DFT results

crystal, symmetry, system, functional, remark, result, experimental value
In2O3, Pbcn, -, RPBE, doubtful: it includes the strain energy of another functional's geometry, formation enthalpy -1.34 eV per atom, "In2O3 (Ia-3): formation enthalpy = -930.9 kJ/mol, or -1.93 eV/atom (298 K)"
tungsten carbide (WC), "P6_3mc, No. 186", -, SCAN, doubtful: it includes the strain energy of another functional's geometry, formation enthalpy 0.54 eV per atom, WC (P-6m2): formation enthalpy = -37.7 kJ/mol (298 K)
As2 Ga1 In1, "P3m1, No. 156", -0.75% biaxial strain in the (11-20) plane, HSE06, "doubtful: the step to a band edge, which was taken from another method's bands, may not hold here", calculated bandgap 0.39 eV, "unstrained Ga0.5In0.5As (alloy, F-43m): band gap = 0.75 eV"
Al1 In2 N3, "P-3m1, No. 164", -, PBE, -, cell length a 3.179 angstrom; unit-cell edge length c 7.877 angstrom; crystal density 7.194 g/cm³; average nearest-neighbor distance ⟨d_NN⟩ 2.222 angstrom; d_min(Al–first shell) 2.140 angstrom; maximum distance from Al to its first-shell neighbors 2.140 angstrom, -
TiVO4, Cm, -1.2% biaxial strain in the (010) plane, MACE-MPA-0 (machine-learned potential), -, average volume per atom 12.0 A^3/atom, -
Ba2 Hf1 O6 V1, "P4/mmm, No. 123", on the lattice of Ba2TiVO6, PBE, -, calculated bandgap 0.00 eV, -
Fe3Co7, Amm2, -1% biaxial strain in the (001) plane, PBEsol, -, maximum distance from Fe to its first-shell neighbors 2.498 angstrom; lattice strain perpendicular to the (001) planes 0.854 %, -
Ge1 Ru4 Si3, "R3, No. 146", -, MACE-MPA-0 (machine-learned potential), -, average volume per atom 13.6 A^3/atom, -
MgH4ZnO4, P2/m, -, PBE+D3(BJ), doubtful, direction-averaged hole mass m_h (harmonic mean) 1.323 mₑ, -
manganese aluminum (MnAl), "Pm-3m, No. 221", -, PBE, -, D(E) averaged from about 0.2 eV below to about 0.2 eV above E_F 0.976 states/eV per atom; Fermi velocity averaged over the Fermi surface 2.673 10⁵ m/s; spin polarisation of the electronic states near the Fermi level -81.57 %; highest spin moment of any atom 1.847 μ_B, "MnAl (τ, P4/mmm): ordered moment = 1.94 μB (for Mn)"
MgCd2Zn3O6, Cm, -, mBJ, -, calculated direct band gap 2.241 eV, -
alpha-lithium gallium oxide, -, +1.2% uniaxial strain along [11-20], r2SCAN, -, average volume per atom 8.9 A^3/atom, unstrained LiGaO2 (Pna21): volume = 10.75 Å³/atom (diffraction)
O2 W1 Zr1, "P-6, No. 174", at 8 GPa, PBE, -, D(E) averaged from about 0.4 eV below to about 0.4 eV above E_F 0.547 states/eV per atom, -
magnesium plumbide (Mg2Pb), "P-3m1, No. 164", -, PET-MAD-S 1.6 (machine-learned potential), without LO-TO splitting, maximum zone-center phonon frequency (no LO-TO splitting) 249 cm-1, -
Ga1 O3 Sc1, "C2/m, No. 12", -, PBE, -, m_e* 0.61 mₑ, -
Ta1 Ti2 W3, "P3m1, No. 156", +1.6% biaxial strain in the (0001) plane, rVV10, -, calculated bandgap 0.00 eV, -
Al2 Ba1 Hf1 O6, "P4/mmm, No. 123", at 5 GPa, r2SCAN, -, m_e* 0.57 mₑ, -
Hf2 N2 O1, "Cm, No. 8", +2.25% shear strain between [010] and [100], PBE, -, m_e* 1.25 mₑ, -
Y2ScInN4, P2/m, -, PBEsol, -, min. optical phonon freq. at Γ (imag. as negative) 103.0 cm-1, -
Co2OF2, I4/mmm, -, PBE+U, -, magnetic moment 0.00 μB/atom, -
W3MoO12, Pmm2, -1.6% biaxial strain in the (001) plane, PBE, doubtful, m_e* 0.25 mₑ, -
Hf2WVO8, Cmmm, -, PBEsol, -, min. optical phonon freq. at Γ (imag. as negative) 68.79 cm-1, -
beta-Li3N, P63/mmc, +0.75% biaxial strain in the (10-10) plane, HSE06@PBE, -, calculated direct band gap 3.352 eV, -
Ba2 O6 Sc1 Ta1, "P4/mmm, No. 123", -3.6% biaxial strain in the (001) plane, PBE, -, calculated bandgap 1.09 eV, "unstrained Ba2 O6 Sc1 Ta1 (Fm-3m): band gap = 4.66 eV (powder, diffuse reflectance)"